1. Mo2S3Se (P-3m1), biaxial ε∥ = +2%, (0001) plane: HSE06@PBE computed band gap 0.97 eV; vs experiment: Mo2S3Se (alloy, P63/mmc): optical gap = 1.79 eV (1 layer, photoluminescence)
2. Ba2NbSnO6 (P4/mmm), -0.75% biaxial strain in the (001) plane: PBE computed band gap 0.00 eV